Calculated properties

Compound; Space group; System; Method; Remark; Highest-frequency Γ mode without LO–TO splitting [cm-1]; observed
MgBi2Te4; R-3m; -; r2SCAN+D3(BJ); without LO-TO splitting; 216; -
ScCuS2; P3m1; -; GGA-PBEsol; without LO-TO splitting; 372; -
ZrPtGe; F-43m; -; LDA; without LO-TO splitting; 218; -
In2GaAlAs3P; Cm; -; HSE; without LO-TO splitting; 355; -
ordered Cs0.25Rb0.25K0.5CdAs; C2/m; -; GGA-PBEsol; without LO-TO splitting; 204; -
wolframite-type InVO4; P2/c; +0.75% biaxial strain in the (100) plane; r²SCAN; without LO-TO splitting; 823; unstrained InVO4 (Cmcm): highest zone-centre phonon = 918 cm⁻¹ (Raman)
monoclinic NiWO4; -; biaxially strained by +2% in the (001) plane; GGA-PBEsol; "not the ground state; without LO-TO splitting"; 816; unstrained NiWO4 (P2/c): highest zone-centre phonon = 887 cm⁻¹ (powder, Raman scattering)
MnCo; Pmma; biaxially strained by +1% in the (001) plane; HSEsol; without LO-TO splitting; 320; -
Ga3BP4; Amm2; -; GGA-PBEsol; without LO-TO splitting; 614; -
SrAuIn2Ge; I4mm; -; GGA-PBEsol; without LO-TO splitting; 208; -
ordered Zn0.5Hg0.5O; C2/c; biaxially strained by -1.5% in the (001) plane; r²SCAN; without LO-TO splitting; 623; -
ordered Cd0.5Hg0.5Se0.5Te0.5; R3m; +3% biaxial strain in (0001), no Poisson relaxation; r²SCAN; without LO-TO splitting; 158; -